Simulation summary

DFT (LDA) run on TiAl (space group Pmma) finished: density of states within about 0.2 eV of the Fermi energy = 1.038 states/eV per atom, ⟨vF⟩ = 2.182 10⁵ m/s
rVV10 run on AsSeCl (space group P21/m) finished: lowest zone-center optical phonon frequency (negative if imaginary) = 64.40 1/cm
DFT-HSE06 run on YSc2AlN4 (space group Pmmm) (remark: without LO-TO splitting) finished: highest Γ-point phonon frequency = 668 1/cm
DFT-PBEsol run on L12 Ni3Fe (space group Pm-3m), -3% uniaxial strain along [110] finished: volume per atom = 10.5 A^3/atom [lab value: unstrained Ni3Fe (Pm-3m): volume = 11.14 Å³/atom (diffraction)]
r2SCAN+rVV10 run on Ba2ZrPbO6 (space group Fm-3m) (remark: doubtful) finished: direction-averaged hole mass mh (harmonic mean) = 1.283 m0
DFT-r2SCAN run on VHfCN (space group P4/nmm) finished: density of states within about 0.2 eV of the Fermi energy = 0.406 states/eV per atom
DFT-HSE06 run on Ta2Au3 (space group P4/nmm) finished: density of states within about 0.2 eV of the Fermi energy = 0.489 states/eV per atom
rSCAN run on Mg4ZnO5 (space group I4/m) finished: calculated smallest direct gap = 4.759 eV
MACE-MPA-0 (machine-learned potential) run on Sc2Zr2Ag (space group I4/mmm) (remark: without LO-TO splitting) finished: highest Γ-point phonon frequency = 158 1/cm
r2SCAN+D3(BJ)-ATM run on ScZn2SbO6 (space group R3) finished: lowest zone-center optical phonon frequency (negative if imaginary) = 104.6 1/cm, direction-averaged optical dielectric constant = 4.214, long-wavelength index of refraction (isotropic average) = 2.053, signed birefringence (nε − nω) = -0.033
r2SCAN+rVV10+SOC run on Mg2Zn3S4Te (space group R3m) finished: volume per atom = 22.3 A^3/atom
DFT-r2SCAN run on In4BP4Bi (space group Imm2) finished: volume per atom = 24.6 A^3/atom